{"formula": "silicon carbide (SiC)", "sg": "No. 156", "case": "-1.5% biaxial strain in the (0001) plane", "xc": "GGA-PBEsol", "V/N [A^3/atom]": 10.0, "experiment": "unstrained SiC (R3m): volume 10.36 Å³/atom (diffraction)"}
{"formula": "NiPtTe₂", "sg": "No. 160", "xc": "LDA", "V/N [A^3/atom]": 20.6}
{"formula": "rock-salt potassium iodide", "xc": "PET-MAD-S 1.6 (machine-learned potential)", "V/N [A^3/atom]": 44.3, "experiment": "volume 44.09 Å³/atom (diffraction)"}
{"formula": "Pd₄Y₃", "sg": "No. 148", "case": "+1.5% uniaxial strain along [0001]", "xc": "MEAM (force field)", "V/N [A^3/atom]": 20.4}
{"formula": "HgZnCd₂Mg₂Te₆", "sg": "No. 1", "case": "C2 order with 50% unlike pairs", "xc": "LDA", "V/N [A^3/atom]": 31.7}
{"formula": "Cu₄CaLi", "sg": "No. 65", "xc": "MACE-MPA-0 (machine-learned potential)", "V/N [A^3/atom]": 16.1}
{"formula": "Mn₄LiO₈", "sg": "No. 166", "case": "+1% uniaxial strain along [0001]", "xc": "GGA-PBEsol", "V/N [A^3/atom]": 10.7, "experiment": "unstrained Mn4LiO8 (P213): volume 10.42 Å³/atom (293 K, diffraction)"}
{"formula": "Al₂GaN₃", "sg": "No. 186", "xc": "PET-MAD-S 1.6 (machine-learned potential)", "V/N [A^3/atom]": 10.7}
{"formula": "ordered Hf₀.₅Ti₀.₅S₂", "sg": "No. 164", "case": "+2% biaxial strain in the (0001) plane", "xc": "optB88-vdW", "V/N [A^3/atom]": 21.5}
{"formula": "AlB7N8", "sg": "Imm2", "xc": "PBE+D3(BJ)", "V/N [A^3/atom]": 9.5}
{"formula": "Be3Cd4SeTe6", "sg": "Cm", "xc": "PBE+D3", "V/N [A^3/atom]": 28.0}
{"formula": "ordered Na₀.₅Li₀.₅Pd₃", "sg": "No. 12", "case": "+2% biaxial strain in the (001) plane", "xc": "GGA-PBEsol", "V/N [A^3/atom]": 14.9}